DFT results

tetragonal CaFeO₄ in I4̄, no. 82, on the lattice of CaRuO4
functional: PBEsol+SOC
theoretical energy gap: 0.62 eV

monoclinic KNa₂H₃F₆ in C2/m, no. 12
functional: HSE06 hybrid DFT
theoretical energy gap: 8.95 eV

tetragonal ScGa₄N₅ in I4̄m2, no. 119
functional: DFT (PBEsol)
theoretical energy gap: 1.77 eV

tetragonal Nb₃W₂ in I4/mmm, no. 139
functional: revTPSS
theoretical energy gap: 0.00 eV

monoclinic Mo₂S₃Se in Pm, no. 6
functional: r2SCAN meta-GGA
theoretical energy gap: 0.00 eV
lab value: Mo2S3Se (alloy, P63/mmc): optical gap 1.79 eV (1 layer, photoluminescence)

MgTe2 in Pnnm
functional: DD-r²SCANH
theoretical energy gap: 1.50 eV

NbAuAl in P-6m2, on the lattice of HfAuAl
functional: DFT-LDA
theoretical energy gap: 0.00 eV

tetragonal SrAgIrGe₂ in I4̄m2, no. 119
functional: HSE06 hybrid DFT
theoretical energy gap: 0.00 eV

rhombohedral Ga₃Al₂P₂Sb₃ in R3m, no. 160, +1% biaxial strain in the (0001) plane, other dimensions held
functional: HSE06 hybrid DFT
theoretical energy gap: 0.81 eV

vacancy-ordered double perovskite Rb2WCl6 in Fm-3m
functional: DFT (PBEsol)
theoretical energy gap: 0.00 eV

tetragonal Sc₂Pd₄ZnGa in P4/mmm, no. 123
functional: DFT (PBEsol)
theoretical energy gap: 0.00 eV

tetragonal FeNiAl₂ in P4/mmm, no. 123
functional: HSE06 hybrid DFT
theoretical energy gap: 0.00 eV

orthorhombic Ru₂PtAl₃ in Cmmm, no. 65, at 4.5 GPa
functional: HSE06 hybrid DFT
theoretical energy gap: 0.00 eV

monoclinic RbCN in Cc
functional: r2SCAN meta-GGA
theoretical energy gap: 5.89 eV

tetragonal La₂ScSnN in P4/mmm, no. 123
functional: vdW-DF
theoretical energy gap: 0.00 eV

monoclinic Mg₄VSbAs₆ in Cm, no. 8
functional: HSE06 hybrid DFT
theoretical energy gap: 0.57 eV

tetragonal VTiSi in I4/mmm, no. 139
functional: r²SCAN+SOC
theoretical energy gap: 0.00 eV

monoclinic Ca₄PBiBr₂ in P2/m, no. 10
functional: HISS
theoretical energy gap: 1.43 eV

orthorhombic CaTl₂Te₄ in Cccm, no. 66
functional: DFT-LDA
theoretical energy gap: 0.00 eV

CdInBiSe in R3m
functional: TASK
theoretical energy gap: 0.00 eV

tetragonal SrAuZn₃ in I4mm, no. 107
functional: optB86b-vdW
theoretical energy gap: 0.00 eV

orthorhombic Li₃ClI₂ in Imm2, no. 44, -0.75% biaxial strain in the (001) plane
functional: HSE06 hybrid DFT
theoretical energy gap: 5.15 eV

CsBaSb in P4/nmm
functional: HLE16
theoretical energy gap: 1.92 eV

tetragonal Cs₂GeCl₅I in I4mm, no. 107, +0.75% biaxial strain in the (110) plane
functional: HISS
theoretical energy gap: 2.59 eV